DFT results

HSE06 gives substitutional sulfur on the fluorine site (S_F) in cubic perovskite CsF3Sr (1 of 21 replaced) a calculated widest band gap in the vicinity of the Fermi level of 3.736 eV, a calculated energy of the lowest unoccupied state relative to the highest occupied state of 1.991 eV and a total spin magnetic moment of the cell of 1 μ_B.

HSE06 predicts that Co2F6Pb in No. 162 (remark: doubtful) has a calculated widest band gap in the vicinity of the Fermi level of 4.718 eV.

HSE06 gives substitutional phosphorus on the oxygen site (P_O) in Ca3OSi in No. 74 (1 of 6 replaced) a calculated widest band gap in the vicinity of the Fermi level of 0.751 eV and a calculated energy of the lowest unoccupied state relative to the highest occupied state of 0.000 eV. In experiments on undoped Ca3OSi (Imma), the band gap is 0.87 eV (powder, diffuse reflectance).

HSE06 predicts that substitutional tungsten on the vanadium site (W_V) in BaO8S2V in No. 148 (1 of 4 replaced) (remark: doubtful) has a calculated widest band gap in the vicinity of the Fermi level of 1.758 eV.

rVV10 predicts that substitutional bromine on the sulfur site (Br_S) (next to 3 Sn) in HfS2Se2Sn in No. 12 (1 of 8 replaced) (remark: doubtful: it relaxed to a cell whose proportions differ from the given one's by over 8%) has a calculated widest band gap in the vicinity of the Fermi level of 0.434 eV and a calculated energy of the lowest unoccupied state relative to the highest occupied state of 0.000 eV.

HSE12s predicts that beta-As2Te3 in R-3m has a calculated widest band gap in the vicinity of the Fermi level of 0.468 eV and a calculated energy of the lowest unoccupied state relative to the highest occupied state of 0.468 eV. Measurements on As2Te3 (C2/m) find a band gap of 0.43 eV.

GW (G0W0 from r2SCAN) gives HfTi3O8 in Cm a calculated widest band gap in the vicinity of the Fermi level of 4.079 eV and a calculated energy of the lowest unoccupied state relative to the highest occupied state of 4.079 eV.

r2SCAN predicts that a neutral mercury-on-tellurium antisite defect (Hg_Te) (next to 2 Cd and 2 Hg) in Cd4HgS3Te2 in No. 8 (supercell of 30 atoms) has a calculated widest band gap in the vicinity of the Fermi level of 0.874 eV and a calculated energy of the lowest unoccupied state relative to the highest occupied state of 0.874 eV.

DD-r2SCANH gives AgAuBaSe4Sn in No. 5 a calculated widest band gap in the vicinity of the Fermi level of 1.450 eV and a calculated energy of the lowest unoccupied state relative to the highest occupied state of 1.450 eV.

CAM-B3LYP predicts that CrCs2H6Mg in No. 164 (remark: doubtful) has a calculated widest band gap in the vicinity of the Fermi level of 5.495 eV.

PBEsol gives substitutional silicon on the phosphorus site (Si_P) (site 1 of 2) in ordered GaP0.5As0.5 in No. 156 (1 of 8 replaced) a calculated widest band gap in the vicinity of the Fermi level of 0.729 eV and a calculated energy of the lowest unoccupied state relative to the highest occupied state of 0.000 eV. As measured, undoped GaP0.5As0.5 (alloy, F-43m) has a band gap of 2.0 eV (300 K).

LDA predicts that the neutral tellurium vacancy (V_Te) in vacancy-ordered double perovskite Br6Cs2Te (supercell of 36 atoms) has a calculated widest band gap in the vicinity of the Fermi level of 1.024 eV and a calculated energy of the lowest unoccupied state relative to the highest occupied state of 1.024 eV. Experimentally, undoped Br6Cs2Te (Fm-3m) has an optical gap of 2.68 eV (powder, UV-visible absorption).

r2SCAN predicts that a neutral Te vacancy (site 2 of 2) in Cd6SSe3Te2 in Cm (24-atom cell) has a calculated widest band gap in the vicinity of the Fermi level of 1.084 eV and a calculated energy of the lowest unoccupied state relative to the highest occupied state of 1.084 eV.

PBEsol gives substitutional phosphorus on the sulfur site (P_S) (next to 1 Ag, 1 Ga and 2 Zn) in AgGaS3Zn in No. 8 (1 of 18 replaced) a calculated widest band gap in the vicinity of the Fermi level of 0.797 eV and a calculated energy of the lowest unoccupied state relative to the highest occupied state of 0.000 eV.

DD-r2SCANH predicts that substitutional thallium on the indium site (Tl_In) (site 2 of 3) in Al3Ga2In3P8 in No. 6 (x_Tl = 16.7%) has a calculated widest band gap in the vicinity of the Fermi level of 2.072 eV and a calculated energy of the lowest unoccupied state relative to the highest occupied state of 2.072 eV.

HSE06 predicts that substitutional bismuth on the germanium site (Bi_Ge) in chalcopyrite CdGeP2 in No. 122 (1 of 10 replaced) has a calculated widest band gap in the vicinity of the Fermi level of 0.588 eV, a calculated energy of the lowest unoccupied state relative to the highest occupied state of 0.451 eV, a total spin magnetic moment of the cell of 1 μ_B and a max. atomic spin moment m_s of 0.128 μ_B. In the lab, CdGeP2 (chalcopyrite, I-42d) shows a band gap of 1.72 eV (300 K, direct, undoped).

HSE06 predicts that Ti2MnF9 in P-3m1 (remark: doubtful) has a calculated widest band gap in the vicinity of the Fermi level of 2.119 eV.

HSE06 predicts that substitutional ruthenium on the copper site (Ru_Cu) in stannite-type CdCu2Se4Sn (1 of 8 replaced) (remark: doubtful: a hybrid seldom loses a moment, so this one has probably kept a false state from its start) has a calculated widest band gap in the vicinity of the Fermi level of 0.456 eV, a calculated energy of the lowest unoccupied state relative to the highest occupied state of 0.000 eV, a total spin magnetic moment of the cell of 0.000 μ_B and a max. atomic spin moment m_s of 0.000 μ_B. Experimentally, undoped CdCu2Se4Sn (tetragonal, I-42m) has a band gap of 0.96 eV.

v2-sregTM gives Pb3O4 in Pbam a calculated widest band gap in the vicinity of the Fermi level of 1.279 eV and a calculated energy of the lowest unoccupied state relative to the highest occupied state of 1.279 eV. Experiment gives Pb3O4 (red lead, P42/mbc) a band gap of 2.14 eV.

r2SCAN+D3(BJ) predicts that a neutral Se vacancy in SbSeCl in P21/m (24-atom cell) (remark: doubtful: it relaxed to a cell whose proportions differ from the given one's by over 8%) has a calculated widest band gap in the vicinity of the Fermi level of 1.668 eV and a calculated energy of the lowest unoccupied state relative to the highest occupied state of 1.668 eV.

LDA gives beta-InSe in No. 194 a calculated widest band gap in the vicinity of the Fermi level of 0.222 eV and a calculated energy of the lowest unoccupied state relative to the highest occupied state of 0.222 eV. Experiment gives it a band gap of 1.34 eV (12 K, photoluminescence).

HSE06 predicts that the neutral tellurium vacancy (V_Te) (site 1 of 7) in Be2Hg5Te7 in No. 8 (supercell of 42 atoms) has a calculated widest band gap in the vicinity of the Fermi level of 0.526 eV and a calculated energy of the lowest unoccupied state relative to the highest occupied state of 0.526 eV.

HSE06 gives substitutional phosphorus on the aluminum site (P_Al) in chalcopyrite AgAlSe2 (1 of 8 replaced) a calculated widest band gap in the vicinity of the Fermi level of 1.555 eV and a calculated energy of the lowest unoccupied state relative to the highest occupied state of 1.555 eV. Measurements on undoped AgAlSe2 (chalcopyrite, I-42d) find a band gap of 2.55 eV.

PBEsol gives substitutional indium on the nickel site (In_Ni) in perovskite F3KNi (1 of 6 replaced) (remark: doubtful: the moment doesn't fit the electron count, so bands are partly filled on this k-mesh) a calculated widest band gap in the vicinity of the Fermi level of 0.598 eV and a calculated energy of the lowest unoccupied state relative to the highest occupied state of 0.000 eV. Experiment gives undoped F3KNi (cubic perovskite, Pm-3m) a band gap of 6.2 eV (approximate value).

r2SCANh gives Ga3In4N7 in No. 119 a calculated widest band gap in the vicinity of the Fermi level of 1.134 eV and a calculated energy of the lowest unoccupied state relative to the highest occupied state of 1.134 eV.

HSE06 gives BeLi2Se4Si in No. 82 a calculated widest band gap in the vicinity of the Fermi level of 3.581 eV and a calculated energy of the lowest unoccupied state relative to the highest occupied state of 3.581 eV.

HSE06 gives substitutional chlorine on the oxygen site (Cl_O) in K2O3Pb2 in No. 199 (1 of 12 replaced) a calculated widest band gap in the vicinity of the Fermi level of 1.490 eV and a calculated energy of the lowest unoccupied state relative to the highest occupied state of 0.000 eV.

r2SCAN+rVV10 predicts that substitutional silver on the zinc site (Ag_Zn) (site 3 of 3) in Cd3S4Te2Zn3 in No. 156 (1 of 12 replaced) (remark: doubtful: the moment doesn't fit the electron count, so bands are partly filled on this k-mesh) has a calculated widest band gap in the vicinity of the Fermi level of 0.471 eV and a calculated energy of the lowest unoccupied state relative to the highest occupied state of 0.000 eV.

r2SCAN predicts that substitutional bismuth on the sulfur site (Bi_S) in F4La2S2Sr in No. 139 (1 of 8 replaced) (remark: doubtful) has a calculated widest band gap in the vicinity of the Fermi level of 0.696 eV.

DD-r2SCANH gives O7TaY3 in No. 2 a calculated widest band gap in the vicinity of the Fermi level of 6.272 eV and a calculated energy of the lowest unoccupied state relative to the highest occupied state of 6.272 eV.

PBEsol predicts that rhombohedral BaO3Ti has a calculated widest band gap in the vicinity of the Fermi level of 2.318 eV and a calculated energy of the lowest unoccupied state relative to the highest occupied state of 2.318 eV. In experiments on BaO3Ti (P4mm), the band gap is 3.3 eV (n-type).

r2SCAN+D4 predicts that substitutional antimony on the selenium site (Sb_Se) in Cd6SSe2Te3 in No. 21 (1 of 4 replaced) has a calculated widest band gap in the vicinity of the Fermi level of 0.440 eV and a calculated energy of the lowest unoccupied state relative to the highest occupied state of 0.000 eV.